Crystal, Space group, Theory, Calculated band gap [eV], experiment
Mg₃InGaSn₃Sb₈, #81, HSE06, 0.50, -
Ni3Be5, Im-3m, r²SCAN, 0.00, -
Na₄ZnP₂, #166, HSE06, 1.61, -
BiS2, C2/m, HSE06, 1.73, "BiS2 (monoclinic high-pressure phase, C2/m): band gap 1.1 eV (powder, UV-Vis-NIR spectroscopy)"
La4BiSe3, Pm-3m, r2SCAN+rVV10, 0.00, -
Mg₂ZnS₃, #9, HSE06, 4.12, -
InAl4N5, Cmc21, HSE06, 4.16, "Al0.8In0.2N (alloy, P63mc): band gap 4.24 eV (film, along c, 300 K, spectroscopic ellipsometry)"
AgMg2AlTe4, I-42m, HSE06, 2.64, -
GaAlO₃, #119, DD-RSH-CAM with spin-orbit coupling, 6.59, "GaAlO3 (alloy, R-3c): band gap 6.45 eV (film, XPS energy-loss onset)"
Na8Li(CN2)3(N3)3, Pm-3m, HSE06, 4.17, -
NaPbLaTe3, Imm2, HSE06, 2.15, -
Mg₂ReC₂, #62, r²SCAN, 0.00, -
MoO₂, #87, r2SCAN+U, 0.68, -
Ni₂SiO₄ spinel, -, HSE06, 4.94, -
HgIn2Se4, P-42m, HSE06, 1.51, HgIn2Se4 (I-4): band gap 1.58 eV (experimental column of Table 2)
BeTiGe₃O₉, #12, HSE06, 3.76, -
In₄Te₂S, #58, HSE06, 0.45, -
Ba₃Si₆O₇(CN₂)₂N₄, #1, PBE0, 6.35, -
BiMnPtO₅, #55, r²SCAN, 1.13, -
Mg₂ZnSb₆, #98, r2SCAN+rVV10, 0.00, -
ordered Hf₀.₅Ti₀.₅O₂, #119, r²SCAN, 2.63, "Hf0.5Ti0.5O2 (orthorhombic, Pbcn): optical gap 3.42 eV (film, annealed, indirect allowed transition, XPS Hf:Ti 0.38:0.62, optical absorption)"
InSbSeS₂, #62, HSE06, 1.80, -
SiPN3, Pna21, r²SCAN, 4.87, -
NaMg₂AlS₄, #31, GW (G0W0 from r2SCAN), 5.66, -
KB₁₈N₁₈(N₃), #6, HSE06, 4.72, -
CsAg2As, I41/amd, HSE06+D3, 1.33, -
TlAgI₂, #140, DD-r2SCANH with spin-orbit coupling, 2.20, -
GeTe₃, #123, r2SCAN+rVV10, 0.00, -
PtHfO4, Cmmm, r²SCAN, 0.94, -
Cr₃Te₄, #221, r²SCAN, 0.00, -
Ag2HgGeSe3S, Cm, HSE06, 0.83, -
Cs₂In₂O₃, #30, r2SCAN+rVV10, 1.84, -